First-principles data

r²SCAN predicts that LiCuS2 (Pnnm, #58) (-1.5% (010) biaxial strain) has a calculated electronic band gap of 0.58 eV.
AM05 predicts that NaLaHfTiO6 (F-43m, #216) has a calculated electronic band gap of 2.41 eV.
LDA gives MgBe2As2 (P-3m1, #164) a calculated electronic band gap of 0.27 eV.
HSE06 predicts that Li2PbGeS4 (P-421m, #113) has a calculated electronic band gap of 0.00 eV. Experimentally, Li2PbGeS4 (I-42m) has a band gap of 2.41 eV.